DFT results

CsSrF$_3$ (Pm$\bar{3}$m) / PBE / volume 22.6 Å³/atom
BaHfZn2 (P4/mmm), +2% uniaxial strain along [110] / SevenNet-l3i5 (machine-learned potential) (remark: doubtful: it relaxed to a cell whose proportions differ from the given one's by over 8%) / volume 25.0 Å³/atom
Ni$_4$GeSi$_3$ (R3), +1.2% uniaxial strain along [1-100] / PBE / volume 12.1 Å³/atom
Ni3Fe (C2/m) / PBE / volume 11.1 Å³/atom; vs expt.: Ni3Fe (Pm-3m): volume = 11.14 Å³/atom (diffraction)